* CsCl-type AuTm: BLYP volume per atom 24 A^3/atom; vs measured: volume = 21.80 Å³/atom (diffraction)
* tetragonal yttrium tetraboride (No. 127): revPBE+D3 volume per atom 10 A^3/atom; vs measured: volume = 10.16 Å³/atom (diffraction)
* tetragonal YNaTe4O10 (No. 133): BEEF-vdW volume per atom 18 A^3/atom; vs measured: volume = 16.82 Å³/atom (298 K, diffraction)
* trigonal Al3Pt2 (No. 164): revPBE volume per atom 17 A^3/atom